First-principles data

## LuNaSi (space group F-43m), temperature: 300, grain: 50
Boltzmann equation in r²SCAN results
mean lattice thermal conductivity at 300 K by the Boltzmann equation in r2SCAN: 13.28 W/(m K)
lattice thermal conductivity in r2SCAN at 300 K in grains of 50 nm: 3.4 W/(m K)

## Ba₃GeO (space group Pnma), temperature: 300
Boltzmann equation in r²SCAN+rVV10 results
mean lattice thermal conductivity at 300 K by the Boltzmann equation in r2SCAN: 1.17 W/(m K)
experiment: thermal conductivity = 0.77 W/(m K) (polycrystal, 80.4% dense, 300 K, less the electrons' part, laser flash)

## F₂InNa₃O₂ (space group R-3m), temperature: 300
Boltzmann equation in r²SCAN results
mean lattice thermal conductivity at 300 K by the Boltzmann equation in r2SCAN: 8.36 W/(m K)

## CsGa₂In₃Te₈ (space group C2/m), temperature: 300
Boltzmann equation in r²SCAN+rVV10 results
mean lattice thermal conductivity at 300 K by the Boltzmann equation in r2SCAN: 0.66 W/(m K)

## MgNb₂O₄ (space group Pmma), temperature: 300
Boltzmann equation in r²SCAN results
mean lattice thermal conductivity at 300 K by the Boltzmann equation in r2SCAN: 25.32 W/(m K)

## double perovskite Ba₂DyO₆Sb, temperature: 300
Boltzmann equation in r²SCAN results
mean lattice thermal conductivity at 300 K by the Boltzmann equation in r2SCAN: 2.59 W/(m K)
lattice thermal conductivity in its worst direction at 300 K by the Boltzmann equation in r2SCAN: 2.59 W/(m K)
ratio of the best direction's lattice thermal conductivity to the worst's at 300 K by the Boltzmann equation in r2SCAN: 1.00
mean width of the phonons, as a share of their frequency, at 300 K by the Boltzmann equation in r2SCAN: 4.5 %
share of the lattice thermal conductivity that is tunnelling between modes at 300 K by the Boltzmann equation in r2SCAN: 13 %

## Ba₂O₆SrTe (space group C2/m), temperature: 300
Boltzmann equation in r²SCAN results
mean lattice thermal conductivity at 300 K by the Boltzmann equation in r2SCAN: 1.01 W/(m K)
lattice thermal conductivity in its worst direction at 300 K by the Boltzmann equation in r2SCAN: 0.96 W/(m K)
ratio of the best direction's lattice thermal conductivity to the worst's at 300 K by the Boltzmann equation in r2SCAN: 1.07
mean width of the phonons, as a share of their frequency, in r2SCAN at 300 K: 6.9 %
share of the lattice thermal conductivity that is tunnelling between modes in r2SCAN at 300 K: 30 %